{"formula": "orthorhombic FeLaO3", "xc": "rev-vdW-DF2", "ΔEf [eV/atom]": -2.6, "experiment": "formation enthalpy = -1374 kJ/mol (298 K)"}